Simulation summary

WMoS2Se2 (P3m1, trigonal) | HSE06@PBE | calculated largest eigenvalue gap in the neighborhood of the Fermi level: 1.217 eV | calculated ε(lowest unoccupied) − ε(highest occupied): 1.217 eV [experimental value: WMoS2Se2 (alloy, P63/mmc): optical gap = 1.74 eV (nanostructure, UV-Vis absorbance)]
Hf2CN (R-3m), under -0.5% of biaxial strain in the (0001) plane ({111} on the underlying cubic axes) | GGA-PBEsol | DOS within ~0.4 eV of E_F: 0.241 states/eV per atom
ordered GaAs0.5P0.5(010) surface (Cm, monoclinic), 17.6 Å thick | rSCAN (remark: doubtful: it includes the strain energy of another functional's geometry) | E_surf: 0.7 J m⁻²
CoNi2Ge6 (Immm, orthorhombic) | MACE-MPA-0 (machine-learned potential) | bulk modulus B: 120 GPa